Computed values

crystal & symmetry & system & theory & remark & result & experiment \\
\hline
Cu$_2$TiW & P4/mmm, No. 123 & - & PET-OMat-S (machine-learned potential) & - & second-order elastic constant C$_{44}$ 99.96 GPa; Poisson's ratio (Hill) 0.344; longitudinal acoustic velocity (polycrystalline average) 4.820 km s⁻¹; S-wave velocity of the polycrystalline material 2.354 km s⁻¹; Debye temperature from elastic wave velocities 326.0 K & - \\
BrClK$_2$ & C2/m, No. 12 & +2.25% shear, axes [100] and [010] & DFT (PBEsol) & - & low-frequency dielectric constant 5.4 & - \\
AlGaNAs & Pm & - & PET-OMAD-S (machine-learned potential) & - & volume per atom 17.6 Å³ per atom & - \\
HfTa4W2C7 & R3m & -1.5% biaxial strain in the (0001) plane & r2SCAN meta-GGA & - & strain perpendicular to the (0001) plane 1.252 % & - \\
Al$_2$GaN$_3$ & P3m1, No. 156 & under biaxial strain of +1.5% in the (10$\bar{1}$0) plane & DFT (PBE) & - & electron effective mass m* 0.23 mₑ & - \\
AlGa$_2$P$_2$Sb & P3m1, No. 156 & - & PET-OMat-S (machine-learned potential) & - & second-order elastic constant C$_{44}$ 32.08 GPa; Poisson's ratio (Hill) 0.253; calculated Vickers hardness (empirical relation) 5.548 GPa; longitudinal acoustic velocity (polycrystalline average) 5.204 km s⁻¹; S-wave velocity of the polycrystalline material 2.994 km s⁻¹; Debye temperature from elastic wave velocities 344.9 K & - \\
TaNbCN & Pm & +1.5% uniaxial strain along [100] & DFT (PBE) & - & mean density of states in a window of roughly ±0.2 eV centred on E$_F$ 0.583 states/eV per atom; strain energy E$_s$ 0.775 meV per atom; stress along the uniaxial loading direction (positive for tension) 1.390 GPa & - \\
InN$_3$ScY & I4mm, No. 107 & under biaxial strain of -1% in the (100) plane & GLLB-SC & - & hole effective mass (harmonic mean over directions) 0.500 mₑ & - \\
wurtzite BAs & P63mc & +2% biaxial strain in the (0001) plane, other dimensions held & DFT (PBE) & - & calculated energy band gap 1.07 eV & unstrained BAs (zincblende, F-43m): band gap = 1.82 eV \\
As$_2$In$_4$PSb & P3m1, No. 156 & P3m1 configuration, 30% heteroatomic pairs & PET-MAD-S 1.6+D3(BJ) (machine-learned potential) & - & ΔH$_f$ -0.29 eV atom⁻¹ & - \\
orthorhombic zinc germanium nitride & Pna2$_1$, No. 33 & under biaxial strain of +1.5% in the (001) plane & DFT (PBEsol) & - & hole effective mass (harmonic mean over directions) 0.416 mₑ; strain energy E$_s$ 5.674 meV per atom; mean in-plane stress σ$_∥$ (positive = tensile) 5.645 GPa & - \\
C$_5$Ta$_2$TiV$_2$ & I4/mmm, No. 139 & - & r2SCAN meta-GGA & - & ΔH$_f$ -0.70 eV atom⁻¹ & - \\
B$_2$GaN$_3$ & Imm2, No. 44 & - & DFT (PBEsol) & - & a 2.724 Å; b lattice parameter 8.232 Å; unit-cell parameter c 3.963 Å; D$_{calc}$ 4.984 g/cm^3; avg. NN distance r$_{NN}$ 1.621 Å; shortest N–X distance (X in the first shell) 1.561 Å & - \\
In2NAs & R3m & - & DFT-LDA & - & volume per atom 21.1 Å³ per atom & - \\
N$_4$NbW$_2$Zr & Pmm2, No. 25 & - & DFT (PBEsol) & - & mean density of states in a window of roughly ±0.2 eV centred on E$_F$ 0.261 states/eV per atom & - \\
BaHfO$_6$SnSr & F$\bar{4}$3m, No. 216 & - & LAK & - & volume per atom 14.2 Å³ per atom & - \\
Co$_3$LiO$_6$ & C2/m, No. 12 & - & HSE06 hybrid DFT & - & net spin moment 0.20 μB per atom & - \\
InKP$_2$S$_7$ & C2, No. 5 & under biaxial strain of -0.75% in the (001) plane & DFT (PBEsol) & - & calculated energy band gap 2.04 eV & - \\
GaI$_3$O$_9$ & P6$_3$, No. 173 & under biaxial strain of +2.4% in the (0001) plane & DFT (PBE) & - & volume per atom 15.8 Å³ per atom & unstrained GaI3O9 (P63): volume = 14.56 Å³/atom (290 K, diffraction) \\
β-gallium(III) oxide & C2/m, No. 12 & uniaxial strain ∥ [010]: +3%, transverse dimensions constant & HSE06@PBE & - & calculated lowest direct bandgap 3.359 eV & unstrained Ga2O3 (β, C2/m): smallest direct gap = 4.9 eV (ARPES) \\
PtHf & P4/mmm & - & DFT (PBEsol) & - & mean density of states in a window of roughly ±0.4 eV centred on E$_F$ 0.881 states/eV per atom & - \\
CdMg$_3$S$_8$Zn$_4$ & Pm, No. 6 & - & DFT (PBE) & - & ΔH$_f$ -1.00 eV atom⁻¹ & - \\
Sb2Se2Te & - & sheet, +1.5% biaxial strain in its plane & rev-vdW-DF2 & doubtful & ionisation energy 4.40 eV & - \\
metacinnabar (mercuric sulfide) & - & - & DFT-LDA & - & Voigt–Reuss–Hill shear modulus 13.70 GPa; VRH Young's modulus 38.41 GPa; second-order elastic constant C$_{11}$ 74.57 GPa; second-order elastic constant C$_{12}$ 60.75 GPa; second-order elastic constant C$_{44}$ 21.60 GPa; Poisson's ratio (Hill) 0.402 & C11 = 81.3 GPa (β, 300 K), C12 = 62.2 GPa (β, 300 K), C44 = 26.4 GPa (β, 300 K) \\